{"formula": "Ag3Sc3Se8Ti", "sg": "R-3m, rhombohedral", "xc": "r2SCAN", "remark": "without LO-TO splitting", "top zone-centre optical mode [cm^-1]": 274}
{"formula": "Hf2N2Te", "sg": "Immm, orthorhombic", "xc": "r2SCAN", "remark": "has imaginary modes; without LO-TO splitting", "top zone-centre optical mode [cm^-1]": 661}
{"formula": "F6NaSb", "sg": "Fm-3m, cubic", "xc": "r2SCAN", "remark": "has imaginary modes; without LO-TO splitting", "top zone-centre optical mode [cm^-1]": 654}
{"formula": "Ag2AsAuS4", "sg": "I-4, tetragonal", "xc": "r2SCAN", "remark": "has imaginary modes; without LO-TO splitting", "top zone-centre optical mode [cm^-1]": 342}
{"formula": "CrPO4", "sg": "Imma", "xc": "r2SCAN+U", "remark": "without LO-TO splitting", "top zone-centre optical mode [cm^-1]": 1191}
{"formula": "BeGe2N4Zn", "sg": "I-4, tetragonal", "xc": "r2SCAN", "remark": "without LO-TO splitting", "top zone-centre optical mode [cm^-1]": 765}
{"formula": "BaCr2O8Rb2", "sg": "R-3m, rhombohedral", "xc": "r2SCAN", "remark": "has imaginary modes; without LO-TO splitting", "top zone-centre optical mode [cm^-1]": 947}
{"formula": "O4SbY", "sg": "P21/c, monoclinic", "xc": "r2SCAN", "remark": "without LO-TO splitting", "top zone-centre optical mode [cm^-1]": 781}
{"formula": "NZP-type Hf2O12P3Rb", "xc": "r2SCAN", "remark": "without LO-TO splitting", "top zone-centre optical mode [cm^-1]": 1229}
{"formula": "NiO10P2V2", "sg": "P21/c, monoclinic", "xc": "r2SCAN+U", "remark": "without LO-TO splitting", "top zone-centre optical mode [cm^-1]": 1167}
{"formula": "ordered Hf0.75Ti0.25O2", "sg": "P-1, triclinic", "xc": "r2SCAN", "remark": "without LO-TO splitting", "top zone-centre optical mode [cm^-1]": 784}
{"formula": "Al4Fe3Mn", "sg": "P4/mmm, tetragonal", "xc": "r2SCAN", "remark": "without LO-TO splitting", "top zone-centre optical mode [cm^-1]": 348}
{"formula": "N11Si6Y3", "sg": "P4bm, tetragonal", "xc": "r2SCAN", "remark": "without LO-TO splitting", "top zone-centre optical mode [cm^-1]": 1193}
{"formula": "Ge3V5", "sg": "P63/mcm, hexagonal", "xc": "r2SCAN", "remark": "without LO-TO splitting", "top zone-centre optical mode [cm^-1]": 348}
{"formula": "beta-Li2SO4", "sg": "P21/c", "experiment": "highest zone-centre phonon = 1194 cm⁻¹ (Raman)", "xc": "r2SCAN", "remark": "without LO-TO splitting", "top zone-centre optical mode [cm^-1]": 1203}
{"formula": "PtAg3", "sg": "Pm-3m", "xc": "r2SCAN", "remark": "without LO-TO splitting", "top zone-centre optical mode [cm^-1]": 177}
{"formula": "MoN2Na4O2", "sg": "P-1, triclinic", "xc": "r2SCAN", "remark": "without LO-TO splitting", "top zone-centre optical mode [cm^-1]": 931}
{"formula": "YFeIrO6", "sg": "P-31c", "xc": "r2SCAN+U", "remark": "has imaginary modes; without LO-TO splitting", "top zone-centre optical mode [cm^-1]": 697}
{"formula": "CdGe2Na2S6", "sg": "Cc, monoclinic", "xc": "r2SCAN", "remark": "without LO-TO splitting", "top zone-centre optical mode [cm^-1]": 430}
{"formula": "Y5As2O10Br", "sg": "C2/m", "xc": "r2SCAN", "remark": "has imaginary modes; without LO-TO splitting", "top zone-centre optical mode [cm^-1]": 771}
{"formula": "CuO4Se", "sg": "Pnma, orthorhombic", "xc": "r2SCAN", "remark": "without LO-TO splitting", "top zone-centre optical mode [cm^-1]": 898}
{"formula": "Ag2I6O18Ti", "sg": "R-3, rhombohedral", "xc": "r2SCAN", "remark": "without LO-TO splitting", "top zone-centre optical mode [cm^-1]": 809}
{"formula": "In2MgS4", "sg": "I-42m, tetragonal", "xc": "r2SCAN+rVV10", "remark": "without LO-TO splitting", "top zone-centre optical mode [cm^-1]": 350}
{"formula": "BiCa2O4", "sg": "Pbam, orthorhombic", "xc": "r2SCAN", "remark": "has imaginary modes; without LO-TO splitting", "top zone-centre optical mode [cm^-1]": 496}